Task: estimate the LDA+SOC result for Sn2ZrSe5Te [P3m1] (on the lattice of Sn2TiSe5Te).
Answer: theoretical band gap 0.00 eV

Q: What does GGA-PBEsol give for Ca2SnO4 [Pbam] (-1.5% biaxial strain in the (001) plane)?
A: The volume is 12.7 Å³/atom.
In the lab, unstrained Ca2SnO4 (Pbam) shows a volume of 13.02 Å³/atom (diffraction).

Q: What does GGA-PBEsol give for TiPdNiAl [P-6m2]?
A: The formation energy per atom is -0.61 eV atom⁻¹.

Task: estimate the MACE-MPA-0 (machine-learned potential) result for Na2Li4UO6 [P-3m1].
Answer: single-crystal elastic constant C11 107.9 GPa, single-crystal elastic constant C12 33.53 GPa, single-crystal elastic constant C13 -9.25 GPa, single-crystal elastic constant C33 89.58 GPa and single-crystal elastic constant C44 -72.11 GPa

Task: estimate the MACE-MPA-0 (machine-learned potential) result for Ge3Si2C [P3m1].
Answer: volume 18.4 Å³/atom

Task: estimate the GGA-PBEsol result for Hf4O [Pm-3m].
Answer: volume 17.5 Å³/atom

Q: What does GGA-PBEsol give for La5As4Sb [R-3m]?
A: The formation energy per atom is -1.48 eV atom⁻¹.

Task: estimate the GGA-PBEsol result for Ca2LaBiO6 [R-3].
Answer: arithmetic mean of the Voigt and Reuss shear moduli 55.71 GPa, E_VRH 143.3 GPa, single-crystal elastic constant C11 209.4 GPa, single-crystal elastic constant C12 95.04 GPa and single-crystal elastic constant C13 66.22 GPa